Measurements on K3As (P63/mmc) find a volume of 36.99 Å³/atom (diffraction). Calculations on K3As (space group P63cm) with r²SCAN+rVV10 yield an atomic volume of 36 Å3/atom.
With Boltzmann equation in r²SCAN+rVV10, we obtain for AgCu2AsTe4 (space group I-42m) a coherence fraction κ_C/(κ_P + κ_C) at 300 K from r2SCAN BTE calculations of 4.04 % and a mean relative phonon linewidth at 300 K (dispersion-corrected r2SCAN) of 2.4 %.
Calculations on BaLu2O4 (space group Pnma) with r²SCAN yield an ε_∞ of 4.09, a lowest zone-centre optical mode frequency of 50 cm⁻¹ and a maximum zone-center phonon frequency with LO-TO splitting of 576 cm⁻¹.
Calculations on CuZn3InS5 (space group P1) with r²SCAN+rVV10 yield a calculated E_gap of 1.3 eV.